* hcp Dy (space group P63/mmc): vdW-DF2 longitudinal sound speed c_l 2.97 km/s, shear wave velocity 1.69 km/s, Debye temperature θ_D 174 K [experimental value: longitudinal speed of sound = 3.07 km/s, transverse speed of sound = 1.78 km/s, Debye temperature = 160 K (hcp, 298 K, diffraction, X-ray Debye-Waller factors)]